SevenNet-l3i5 (machine-learned potential) gives orthorhombic GeHfO₄ in Cmmm, no. 65 (remark: without LO-TO splitting) a highest zone-center phonon of 758 cm⁻¹.

r²SCAN gives wurtzite manganese monotelluride (at 3 GPa) a magnetic moment of 2.50 μB per atom.

HSE06@PBE gives alpha-quartz silicon(IV) oxide (+1% biaxial strain in the (0001) plane) a theoretical smallest direct gap of 8.049 eV. Measurements on unstrained SiO2 (P42/mnm) find an optical gap of 8.75 eV (single crystal, 290 K, optical absorption threshold).

HSE06@PBE predicts that hexagonal InAlS₃ in P6₃/mmc, no. 194 (at 6 GPa) has a theoretical band gap of 2.40 eV.

GGA-PBE gives rhombohedral In₃V₂As₃ in R32, no. 155 a magnetic moment of 0.54 μB per atom.

GGA-PBEsol predicts that trigonal HfTi₂N₃ in P3̄m1, no. 164 (-0.8% biaxial strain in the (11-20) plane) has a volume of 9.9 Å³ per atom.

Stillinger-Weber (force field) predicts that Cd2SSe in P-4m2 (+4.5% biaxial strain in the (001) plane, other dimensions held) has a lowest optical phonon at the zone centre (negative if imaginary) of 112.7 cm⁻¹.

GLLB-SC predicts that BaSrHfTiO6 in Cm (+1% uniaxial strain along [001]) has a theoretical band gap of 4.76 eV.